With DD-RSH-CAM, we obtain for Mg2Al2Se5 (magnesium aluminum selenide) (P-3m1) (at 3 GPa) a computed lowest direct band-gap energy E_dir of 2.766 eV.
With GGA-PBEsol, we obtain for GaAlO3 (Pnma) (on the lattice of ScAlO3) a computed lowest direct band-gap energy E_dir of 2.223 eV. Measurements on GaAlO3 (alloy, R-3c) find a band gap of 6.45 eV (film, XPS energy-loss onset).
Calculations on SnBiSe3 (tin bismuth selenide) (R-3) (-0.8% biaxial strain in the (0001) plane) with HSE06+D3 yield a computed lowest direct band-gap energy E_dir of 0.706 eV, a strain-induced change in total energy of 0.988 meV/atom and an average of the two in-plane principal stresses (tension taken as positive) of -0.661 GPa.
Calculations on Mg2NaAlSe4 (I-42m) with PBE0 yield a computed lowest direct band-gap energy E_dir of 4.211 eV.
Calculations on ScO2 (scandium oxide) (C2/m) (-2.4% biaxial strain in the (001) plane) with HSE12 yield a computed lowest direct band-gap energy E_dir of 5.920 eV, a strain-induced change in total energy of 13.53 meV/atom and an average of the two in-plane principal stresses (tension taken as positive) of -8.982 GPa.
Calculations on MgGa2HfO6 (magnesium gallium hafnium oxide) (R3) (+3% uniaxial strain along [0001]) with DD-r2SCANH yield a computed lowest direct band-gap energy E_dir of 6.248 eV.
Calculations on CuAlO2 (copper aluminum oxide) (Pna21) with HSE yield a computed lowest direct band-gap energy E_dir of 1.925 eV.
With HSE, we obtain for Al2NP (R3m) (at 2 GPa) a computed lowest direct band-gap energy E_dir of 0.326 eV.
With MN15-L, we obtain for elpasolite Cs2KCoF6 a computed lowest direct band-gap energy E_dir of 2.340 eV.
Calculations on Ga4Al4Se7S (P3m1) (+4.5% biaxial strain in the (0001) plane) with DFT-LDA (remark: doubtful: the gap is so narrow that the bands may be crossed or inverted) yield a computed lowest direct band-gap energy E_dir of 0.110 eV.
Calculations on SrLa2Te2F4 (I4/mmm) with HSEsol yield a computed lowest direct band-gap energy E_dir of 1.180 eV.
With GGA-PBEsol, we obtain for SnGeSi6 (I-4) (+1.2% biaxial strain in the (100) plane) a computed lowest direct band-gap energy E_dir of 0.417 eV.
Calculations on zinc-blende GaN (F-43m) (-2.4% uniaxial strain along [110]) with GW (G₀W₀@PBEsol) yield a computed lowest direct band-gap energy E_dir of 2.862 eV. As measured, unstrained GaN (zincblende, F-43m) has a band gap of 3.3 eV (0 K).
With HSE, we obtain for LiH3N3C3O3Cl (R3m) a computed lowest direct band-gap energy E_dir of 6.445 eV.
Calculations on Ge3Si3N8 (R3) (+3% uniaxial strain along [0001]) with evGW@r2SCAN yield a computed lowest direct band-gap energy E_dir of 5.317 eV.
Calculations on NaBiSTe (R3m) with ωB97X yield a computed lowest direct band-gap energy E_dir of 6.501 eV.
Calculations on ZrSi2O6 (C2) with TPSS yield a computed lowest direct band-gap energy E_dir of 5.890 eV.
Calculations on MgSiSbAs (I212121) with TASK yield a computed lowest direct band-gap energy E_dir of 1.653 eV.
With r2SCAN+D3(BJ), we obtain for HgB2C8N8 (P-3m1) (at 1.5 GPa) a computed lowest direct band-gap energy E_dir of 4.862 eV.
With HSE, we obtain for Ba3MoO6 (C2/m) a computed lowest direct band-gap energy E_dir of 3.765 eV and a median photon energy hν for optical transitions of 8.496 eV.
Calculations on AuScTe2 (gold scandium telluride) (I-42d) (on the lattice of AgScTe2) with HSE yield a computed lowest direct band-gap energy E_dir of 2.058 eV.
Calculations on SrCa2In4O9 (strontium calcium indium oxide) (R32) with DFT-LDA yield a computed lowest direct band-gap energy E_dir of 1.648 eV.
Calculations on MgCd2Zn2O5 (magnesium cadmium zinc oxide) (I-4m2) (+1.6% biaxial strain in the (001) plane, other dimensions held) with HSE yield a computed lowest direct band-gap energy E_dir of 1.904 eV and a median photon energy hν for optical transitions of 8.255 eV.
With evGW0@r2SCAN, we obtain for Mo3S5Se (R3) (on the lattice of Sn3S5Se) a computed lowest direct band-gap energy E_dir of 1.242 eV.
Calculations on YOI (R-3m) with HSE06+D3 yield a computed lowest direct band-gap energy E_dir of 3.361 eV, a G_VRH of 15.73 GPa, a Young's modulus (Voigt–Reuss–Hill average) of 40.13 GPa, an elastic tensor component C11 of 110.5 GPa, an elastic tensor component C12 of 33.35 GPa and an elastic tensor component C13 of 6.52 GPa.
With HSE, we obtain for Cd2SnMgO4 (cadmium tin magnesium oxide) (Imm2) a computed lowest direct band-gap energy E_dir of 2.073 eV.
With RS-DDH, we obtain for Cs2TlPO4 (Imm2) a computed lowest direct band-gap energy E_dir of 6.044 eV and a median photon energy hν for optical transitions of 12.95 eV.
With optB86b-vdW, we obtain for C2HgN2Se2 (P21/c) (-3% uniaxial strain along [010]) a computed lowest direct band-gap energy E_dir of 2.196 eV.
With MS-PBEl, we obtain for Tl2RbAsF6 (Fm-3m) a computed lowest direct band-gap energy E_dir of 3.061 eV.
Calculations on Sr3SnF2 (strontium tin fluoride) (Cmcm) (at 1 GPa) with GW (G₀W₀@PBEsol) yield a computed lowest direct band-gap energy E_dir of 1.540 eV and a median photon energy hν for optical transitions of 2.718 eV.
With GW (G₀W₀@HSE06), we obtain for C8H6F3NO (P-1) (at 1.5 GPa) a computed lowest direct band-gap energy E_dir of 6.115 eV.
Calculations on MgNa2SnSe4 (magnesium sodium tin selenide) (I-4) with r²SCAN yield a computed lowest direct band-gap energy E_dir of 2.269 eV.